First-principles data

Calculations on CsCu2I3 [Cmcm, orthorhombic] with r2SCAN+rVV10 yield a volume of 34.2 Å³ per atom. As measured, it has a volume of 35.30 Å³/atom (diffraction).
Calculations on YZnPO [R-3m] with hybrid DFT (HSE06) yield a computed electronic band gap of 2.06 eV.